[r2SCAN] tetragonal ZrMnRh₂ [P4/mmm]: lattice constant a = 4.275 Å, lattice constant c = 3.450 Å, density = 9.268 g/cm³, mean distance to the nearest neighbour = 2.747 Å
[r2SCAN] rhombohedral Sc₂InN [R3̄m], under uniaxial strain of -1% in the [0001] direction: lattice constant a = 3.280 Å, lattice constant c = 22.01 Å, density = 5.313 g/cm³, mean distance to the nearest neighbour = 2.459 Å, shortest distance from In to its first shell of neighbours = 3.112 Å, longest distance from In to its first shell of neighbours = 3.280 Å
[r²SCAN+D3(BJ)] tetragonal Cu₂Bi₂ZrO₄Se₂ [I4/mmm]: lattice constant a = 3.760 Å, lattice constant c = 23.63 Å, density = 8.531 g/cm³, mean distance to the nearest neighbour = 2.345 Å
[r2SCAN] tetragonal potassium cobalt fluoride (KCoF₃) [P4/mmm], under uniaxial strain of +1.5% in the [001] direction: lattice constant a = 4.007 Å, lattice constant c = 4.122 Å, density = 3.889 g/cm³, mean distance to the nearest neighbour = 2.181 Å, shortest distance from K to its first shell of neighbours = 2.834 Å, longest distance from K to its first shell of neighbours = 2.875 Å [experiment: unstrained KCoF3 (perovskite, Pm-3m): density 3.82 g/cm³]
[r2SCAN] tetragonal ordered In₀.₅Ga₀.₅As₀.₅Sb₀.₅ [P4/mmm]: lattice constant a = 4.025 Å, lattice constant c = 5.837 Å, density = 6.696 g/cm³, mean distance to the nearest neighbour = 2.846 Å, shortest distance from In to its first shell of neighbours = 2.846 Å, longest distance from In to its first shell of neighbours = 2.918 Å
[r2SCAN] triclinic ordered Cs₂Tl₂Te₂Se₀.₅S₀.₅ [P1̄], -1.5% biaxial strain parallel to (001): lattice constant a = 8.185 Å, lattice constant b = 8.522 Å, lattice constant c = 9.939 Å, density = 5.484 g/cm³, mean distance to the nearest neighbour = 3.035 Å, shortest distance from S to its first shell of neighbours = 2.635 Å
[r2SCAN] hexagonal ZrCu₂Ga [P6₃/mmc]: lattice constant a = 4.170 Å, lattice constant c = 8.041 Å, density = 7.902 g/cm³, mean distance to the nearest neighbour = 2.568 Å
[r2SCAN] orthorhombic Lu₂AlSi₂ [Immm]: lattice constant a = 3.997 Å, lattice constant b = 5.622 Å, lattice constant c = 8.396 Å, density = 7.623 g/cm³, mean distance to the nearest neighbour = 2.632 Å [experiment: a = 4.001, b = 5.662, c = 8.416 Å (diffraction, on the paper's own axes)]
[HSE06+D3] C6H4F8N2O6 [P-1], at 2 GPa: lattice constant a = 4.804 Å, lattice constant b = 6.147 Å, lattice constant c = 8.667 Å, density = 2.334 g/cm³, mean distance to the nearest neighbour = 1.257 Å, shortest distance from H to its first shell of neighbours = 1.086 Å
[r²SCAN+D3(BJ)] orthorhombic CFN [Imm2], at a pressure of 3 GPa (remark: doubtful): lattice constant a = 3.352 Å, lattice constant b = 4.518 Å
[r2SCAN] tetragonal Sr₂Rh₄CuSb₃ [P4̄m2]: lattice constant a = 4.414 Å, lattice constant c = 10.75 Å, density = 8.053 g/cm³, mean distance to the nearest neighbour = 2.750 Å
[HSE06] β-CuCNS [R3m], +0.8% uniaxial strain along [11-20]: lattice constant a = 3.895 Å, lattice constant c = 16.42 Å, density = 2.797 g/cm³, mean distance to the nearest neighbour = 1.477 Å, shortest distance from S to its first shell of neighbours = 1.656 Å, longest distance from S to its first shell of neighbours = 1.656 Å [experiment: unstrained CuCNS (3-layer polytype, R3m): a = 3.857, c = 16.449 Å (powder X-ray diffraction); unstrained CuCNS (phase not stated): density 2.85 g/cm³ (described as amorphous powder)]
[r2SCAN] hexagonal MnFe₆Ge₆ [P6/mmm], under uniaxial strain of +1% in the [112̄0] direction: lattice constant a = 5.012 Å, lattice constant c = 8.095 Å, density = 7.737 g/cm³, mean distance to the nearest neighbour = 2.522 Å, shortest distance from Mn to its first shell of neighbours = 2.737 Å, longest distance from Mn to its first shell of neighbours = 3.233 Å
[r2SCAN] tetragonal Y₄Au₃Zn [P4/mmm], -3% biaxial strain parallel to (001): lattice constant a = 3.476 Å, lattice constant c = 14.77 Å, density = 9.420 g/cm³, mean distance to the nearest neighbour = 3.064 Å, shortest distance from Au to its first shell of neighbours = 3.052 Å, longest distance from Au to its first shell of neighbours = 3.742 Å
[HSE06] monoclinic InNbP₂O₈ [C2/m], at a pressure of 6 GPa: lattice constant a = 8.144 Å, lattice constant b = 5.195 Å, lattice constant c = 7.724 Å, density = 4.062 g/cm³, mean distance to the nearest neighbour = 1.657 Å, shortest distance from O to its first shell of neighbours = 1.466 Å
[r2SCAN] Ta11Cr [Cmmm], +1.6% biaxial strain in the (100) plane: lattice constant a = 4.544 Å, lattice constant b = 14.10 Å, lattice constant c = 6.663 Å, density = 15.89 g/cm³, mean distance to the nearest neighbour = 2.797 Å, shortest distance from Cr to its first shell of neighbours = 2.765 Å